Simulation summary

Q: What does r²SCAN give for Ni4P2Ta (space group P4_2/mnm)?
A: The volume per atom is 11.5 Å³ per atom.

Q: What does SevenNet-0 (machine-learned potential) give for Al2GeSe (space group Pmmm) (remark: doubtful)?
A: The volume per atom is 18.5 Å³ per atom.

Task: estimate the r²SCAN result for AsAuSr (space group P6_3/mmc).
Answer: volume per atom 24.8 Å³ per atom

Task: estimate the r²SCAN result for RuSn2Y (space group Cmcm).
Answer: volume per atom 21.7 Å³ per atom

Task: estimate the WC result for CCdN2 (space group I-42d).
Answer: volume per atom 16.8 Å³ per atom
When CCdN2 (R-3m) is measured, the volume is 13.10 Å³/atom (diffraction).

Task: estimate the HSE result for PdSnSr (space group P-62m).
Answer: volume per atom 24.6 Å³ per atom

Task: estimate the MACE-MPA-0+D3(BJ) (machine-learned potential) result for Cs8K2Cu2O4TeS (space group I4/mmm).
Answer: volume per atom 34.4 Å³ per atom

Q: What does PBEsol+D3 give for NaAgTeI6 (space group R3)?
A: The volume per atom is 34.2 Å³ per atom.